First-principles data

Within r²SCAN, Cu₆₃In (space group Fm-3m) (nonmagnetic calculation) is found to have a volume of 11.6 Å³ per atom.

SrRh₃Sb₂ (space group C2/m) was studied in GGA-PBEsol, where its volume equals 19.7 Å³ per atom.

Cu₇Ag₂ (space group I4/mmm) was studied in DFT-LDA, where its volume equals 12.1 Å³ per atom.

Y₂FeAl₃ (space group R-3m) was studied in r²SCAN, where its volume equals 19.4 Å³ per atom.

Within r²SCAN, GdMgGa (space group P-62m) is found to have a volume of 23.0 Å³ per atom.

Within r²SCAN, YPd₂O₄ (space group I4₁/a) is found to have a volume of 11.8 Å³ per atom.

Ru₂FeSi (space group Fm-3m) was studied in r²SCAN, where its volume equals 12.7 Å³ per atom.

Pd₄Zn₃Al (space group I4/mmm) was studied in r²SCAN, where its volume equals 14.0 Å³ per atom.

Cs₂SiSe₄ (space group C2/m) was studied in r2SCAN+rVV10, where its volume equals 34.9 Å³ per atom. In the lab, Cs2SiSe4 (C2/m) shows a volume of 35.12 Å³/atom (298 K, diffraction).

rutile vanadium dioxide was studied in r²SCAN, where its volume equals 9.7 Å³ per atom. In experiments on it, the volume is 9.77 Å³/atom (diffraction).

Within r²SCAN, HfV₂Al₄ (space group I4/mmm) is found to have a volume of 15.8 Å³ per atom.

Within r2SCAN+rVV10, SrNdCuS₃ (space group Pnma) is found to have a volume of 22.6 Å³ per atom.

Ta₂Te₃ (space group C2/m) was studied in optB86b-vdW, where its volume equals 26.2 Å³ per atom. Measurements on it find a volume of 25.83 Å³/atom (diffraction).

Within r2SCAN+rVV10, ErBiO₃ (space group R3c) is found to have a volume of 15.1 Å³ per atom.

Within r²SCAN, Ag2BeSiO4 (space group Pca21) is found to have a volume of 11.1 Å³ per atom.

Within r2SCANh, Ag8Rh7AsS16 (space group Cm) is found to have a volume of 19.5 Å³ per atom.